According to PET-MAD-S 1.6 (machine-learned potential), orthorhombic LiCN (space group Pnma, orthorhombic) (remark: doubtful: it relaxed to a cell whose proportions differ from the given one's by over 8%) has a mean atomic volume of 18 Å^3/atom. Experiment gives LiCN (Pnma) a volume of 17.69 Å³/atom (diffraction).